Computed values

Formula, Space group, System, Method, Remark, V/N [A^3/atom], experimental value
GeSi3O8, Cmmm, +1.6% biaxial strain in the (001) plane, PBEsol, -, 8.4, -
half-Heusler YAuSn, F-43m, -, CHGNet 0.3.0 (machine-learned potential), -, 25.7, YAuSn (P63mc): volume 22.87 Å³/atom (diffraction)
PbSrF4, R-3m, -, PET-MAD-S 1.6 (machine-learned potential), -, 16.8, -
cubic PbTiO3, Pm-3m, -, PBE+U, -, 12.6, "PbTiO3 (P4mm): volume 12.67 Å³/atom (158 K, diffraction)"
anatase TiO2, -, C2/c before relaxation, PBEsol, -, 11.3, volume 11.17 Å³/atom (diffraction)
ordered ZnS0.75Se0.25, Pm, -, Stillinger-Weber (force field), -, 20.7, -
CaCuOS, Pmmm, -, MACE-MPA-0 (machine-learned potential), -, 16.7, -
Li2ClBr, Amm2, -, PET-OMat-S (machine-learned potential), -, 20.7, -
AuCu2Sn, Ama2, -, SevenNet-l3i5 (machine-learned potential), doubtful: it relaxed to a cell whose proportions differ from the given one's by over 8%, 16.8, -
In5P3Sb2, Cm, +2.4% biaxial strain in the (001) plane, MACE-MPA-0 (machine-learned potential), -, 30.6, -
V6PtSi, Pm-3, -, PBE, -, 13.5, -
HfNbO4, P-4m2, under uniaxial strain of +2% in the [001] direction, PBEsol, -, 10.7, -
CrTiN2, R-3m, -, PET-OMat-S (machine-learned potential), -, 9.1, -
GaAl2As3, P3m1, -, GFN1-xTB (tight binding), -, 22.4, -
TaCrN2, P3m1, -, PET-OMat-S (machine-learned potential), -, 12.0, -
Ru4Ir, P-3m1, -, PBE, -, 13.9, -
HfZrTi2Si8, Cm, +0.5% biaxial strain in the (001) plane, PBE, -, 15.6, -
SrCaAsI, Pmm2, -, PBEsol, -, 43.1, -
ordered Ge0.0625Si0.9375, Amm2, +1% (010) biaxial strain, PBEsol, -, 20.6, -
delta-NbN, -, at 2.5 GPa, optB88-vdW, -, 10.8, NbN (Fm-3m) at ambient pressure: volume 10.52 Å³/atom (diffraction)
ordered Hg0.625Zn0.375S0.875Se0.125, P3m1, -, Stillinger-Weber (force field), -, 23.4, -
bcc Ag, -, -, SCAN, -, 17.1, Ag (Fm-3m): volume 17.06 Å³/atom (diffraction)
β-Nb2N, P-31m, -, PBEsol, -, 13.2, -
PbZnS2, R-3m, -, PBEsol, -, 20.3, -